Calculated properties

Calculations on RbKCuAs (No. 11) with HSE yield a lattice parameter a of 6.211 angstrom, a b-axis length of 6.030 angstrom, a c lattice constant of 6.699 angstrom, a mass per unit volume of 3.645 g cm⁻³, an average distance from each atom to its closest neighbor of 2.904 angstrom and a conventional-cell β of 107.2 °. With r²SCAN, we obtain for In₃SbAs₂ (No. 44) a formation enthalpy of -0.33 eV atom⁻¹. With HSE, we obtain for Ti₂Ag (No. 139) (-2.25% axial strain along [001] at fixed cross-section) a theoretical bandgap of 0.00 eV. With HSE, we obtain for ordered ScRh₂Sn₀.₅Ge₀.₅ (No. 129) a theoretical bandgap of 0.00 eV. With GLLB-SC, we obtain for CsO₂Cl (No. 63) (biaxially strained by -1.5% in the (100) plane) (remark: doubtful: the differences between the cells may be largely numerical noise or rounding) a hole effective mass (harmonic mean over directions) of 3.051 m_0. Calculations on ordered Sr₀.₂₅Ba₀.₇₅TiO₃ (No. 38) with GGA-PBEsol (remark: doubtful) yield a hole effective mass (harmonic mean over directions) of 1.144 m_0. Calculations on V₂FeCo (No. 123) with LDA yield an average DOS within approximately ±0.2 eV of the Fermi level of 1.501 states/eV per atom, a mean Fermi speed of 1.985 10⁵ m/s, a degree of spin polarisation around E_F of 41.31 % and a maximum atom-resolved spin moment of 1.068 Bohr magnetons. Calculations on Sn₄O₄TeS₃ (No. 107) with r²SCAN+D3(BJ) yield an average DOS within approximately ±0.4 eV of the Fermi level of 0.346 states/eV per atom. Calculations on AgSnSb (No. 156) (biaxially strained by +1% in the (0001) plane, cell otherwise fixed) with GGA-PBEsol yield a theoretical bandgap of 0.00 eV. Calculations on CaLa₂O₄ (No. 227) with HSE yield a bulk elastic modulus of 97 GPa. With GGA-PBEsol, we obtain for Mn₁₃Co₂ (No. 12) (remark: doubtful) an average DOS within approximately ±0.4 eV of the Fermi level of 1.303 states/eV per atom, a degree of spin polarisation around E_F of 11.95 % and a maximum atom-resolved spin moment of 1.398 Bohr magnetons. With PET-OMat-S (machine-learned potential), we obtain for MnPt₂Al (No. 65) (remark: not the ground state) a softest optical mode frequency at q = 0 (negative if unstable) of 44.58 1/cm. With SevenNet-l3i5+D3(BJ) (machine-learned potential), we obtain for C₁₀H₁₄MgN₄O₈ (No. 2) a cell volume per atom of 9.1 Å³ per atom. As measured, C10H14MgN4O8 (P-1) has a volume of 9.69 Å³/atom (293 K, diffraction). Calculations on TiRu₄Al₃ (No. 69) with r²SCAN yield a lattice parameter a of 6.021 angstrom, a b-axis length of 6.022 angstrom, a c lattice constant of 11.97 angstrom, a mass per unit volume of 8.156 g cm⁻³ and an average distance from each atom to its closest neighbor of 2.591 angstrom. With MACE-MPA-0 (machine-learned potential), we obtain for Zn₂Ge₃O₈ (No. 12) (remark: without LO-TO splitting) a top zone-centre optical mode of 693 1/cm. With MEAM (force field), we obtain for Fe₃Co₂Ni₇ (No. 5) (biaxially strained by -1% in the (001) plane) an E_strained − E_unstrained of 2.774 meV atom⁻¹ and an average in-plane stress (σ_xx + σ_yy)/2 (tensile > 0) of -4.057 GPa. Calculations on Ce2Ru2Al2C (C2/m) with GGA-PBEsol yield a cell volume per atom of 18.2 Å³ per atom. Calculations on Cu₆Pd₂BiSb (No. 187) (keeping the Cu₆In₂BiSb lattice) with WC (remark: doubtful: the k-mesh, or the interpolation on it, may be too coarse) yield an average DOS within approximately ±0.2 eV of the Fermi level of 0.381 states/eV per atom. Calculations on ordered Sn₀.₂Ge₀.₈S₀.₆Te₀.₄ (No. 107) with r²SCAN yield a lattice parameter a of 4.074 angstrom, a c lattice constant of 29.70 angstrom, a mass per unit volume of 5.126 g cm⁻³ and an average distance from each atom to its closest neighbor of 2.588 angstrom. Calculations on Pd₆AuCu (No. 123) (uniaxial [001] strain of +2.4%) with r²SCAN+SOC yield an average DOS within approximately ±0.2 eV of the Fermi level of 1.012 states/eV per atom. Calculations on AlSi₄Mo₅ (No. 123) with r²SCAN yield a cell volume per atom of 14.2 Å³ per atom. Calculations on MoFeGaC (No. 164) with PET-OMat-S (machine-learned potential) (remark: without LO-TO splitting) yield a top zone-centre optical mode of 646 1/cm. Calculations on TiNb₂MoS₈ (No. 44) (under an applied pressure of 1 GPa) with r²SCAN+D3(BJ) yield a largest Nb–ligand distance in the first coordination shell of 2.461 angstrom and a relative volume change of -2.162 %. Calculations on RuIrO₄ (No. 31) (biaxially strained by +2.4% in the (001) plane) with PBEsol+DMFT yield a theoretical bandgap of 0.00 eV. With vdW-DF-cx, we obtain for Ir₃Ga (No. 225) a theoretical bandgap of 0.00 eV. With MACE-MPA-0 (machine-learned potential), we obtain for Mg₂ZrRu₄Ge (No. 123) a softest optical mode frequency at q = 0 (negative if unstable) of 84.84 1/cm. Calculations on Cu₃MnSe₂S₂ (No. 35) with GGA-PBEsol yield an average DOS within approximately ±0.2 eV of the Fermi level of 0.354 states/eV per atom, a degree of spin polarisation around E_F of 99.26 % and a maximum atom-resolved spin moment of 2.062 Bohr magnetons. Calculations on MgSc₃Pt₂ (No. 123) (keeping the MgSc₃Ni₂ lattice) with TM yield a theoretical bandgap of 0.00 eV. With r²SCAN+rVV10, we obtain for PbFe4As10O22 (P-1) (+1% biaxial strain in the (001) plane) (remark: not the ground state) a maximum atom-resolved spin moment of 4.084 Bohr magnetons. Calculations on W4Ru3Ir (Fmm2) with SG4 yield a theoretical bandgap of 0.00 eV. Calculations on AgAlTe₂ (No. 38) with r²SCAN yield an average DOS within approximately ±0.4 eV of the Fermi level of 0.146 states/eV per atom. With GGA-PBEsol, we obtain for IrAuS4 (P2/m) a polycrystalline shear modulus in the Voigt-Reuss-Hill approximation of 47.42 GPa, an isotropic Young's modulus in the Voigt–Reuss–Hill (VRH) scheme of 114.1 GPa, a Poisson's ratio (Hill) of 0.203, a polycrystalline longitudinal sound velocity of 4.026 km/s and an aggregate shear-wave velocity V_S of 2.457 km/s.